First-principles data

| compound | space group | case | theory | remark | result | experiment |
|---|---|---|---|---|---|---|
| ordered K2Cd0.5Zn0.5Sn | Cm | - | PET-OMAD-S (machine-learned potential) | - | bulk elastic modulus 14 GPa | - |
| InS | P6_3/mmc | - | DFT (LDA) | - | volume 25 Å³ per atom | InS (Pnnm): volume = 23.29 Å³/atom (diffraction) |
| VPtGa | Cmcm | ε = -4.5% along [010], all other strain components zero | DFT (PBEsol) | - | mean NN distance 2.491 Å; smallest first-neighbour distance of platinum 2.427 Å; maximum first-shell bond length around platinum 2.798 Å | - |
| Rb2NiCl5 | I4mm | - | hybrid DFT (HSE06) | - | calculated VBM–CBM gap 1.8 eV | - |
| KYSiSe2S2 | P2_1 | - | hybrid DFT (HSE06) | - | lattice constant a 6.539 Å; b-axis lattice constant 6.767 Å; c 8.991 Å; ρ_calc 3.347 g/cm3; mean NN distance 2.423 Å; β (conventional cell) 109.4 deg | - |
| FeNi2Ga | P4/mmm | at 7.5 GPa | rVV10 | - | orbital moment of the most magnetic element 0.081 Bohr magnetons | - |
| ZrTeSe4 | C2/m | +3% equibiaxial strain in (100) | HSE06+D3 | - | volume 28 Å³ per atom | - |
| Ag5Pt4Ni | Pmmm | - | DFT (LDA) | - | polycrystalline shear wave velocity 1.537 km/s; Debye temperature from elastic constants 211.0 K | - |
| Re3Fe3Ga2 | Pmmm | - | MACE-MPA-0 (machine-learned potential) | without LO-TO splitting | highest-frequency Γ mode without LO–TO splitting 222 1/cm | - |
| PbCdSnS3 | Imm2 | - | PET-OMat-S (machine-learned potential) | without LO-TO splitting | highest-frequency Γ mode without LO–TO splitting 215 1/cm | - |
| Hg5MgSe5Te | Pmm2 | - | hybrid DFT (HSE06) | - | calculated minimum direct band gap 0.257 eV | - |
| Be3Hg3SeTe5 | P3m1 | - | hybrid DFT (HSE06) | - | volume 28 Å³ per atom | - |
| Mn3NiSi4 | R3 | - | DFT (r2SCAN) | - | net magnetic moment μ 0.6 Bohr magnetons per atom | - |
| In2Al6N4Sb3As | Cm | on the lattice of Ga2Al6N4Sb3As | DFT (PBEsol) | - | DOS within ~0.4 eV of EF 0.288 states/eV per atom | - |
| C6Br8O4 | P-1 | at 3 GPa | rVV10 | - | volume 18 Å³ per atom | - |
| chalcopyrite CuBSe2 | - | -1.5% equibiaxial strain in (001) | SOGGA11 | - | volume 17 Å³ per atom | - |